We ran TM on cubic CrN (remark: not the ground state) and found that its volume is 9 Å³ per atom. Experimentally, it has a volume of 8.92 Å³/atom (diffraction).
We ran MS2 on Al₂Ga₂InB₃P₈ (P2, no. 3) and found that its volume is 17 Å³ per atom.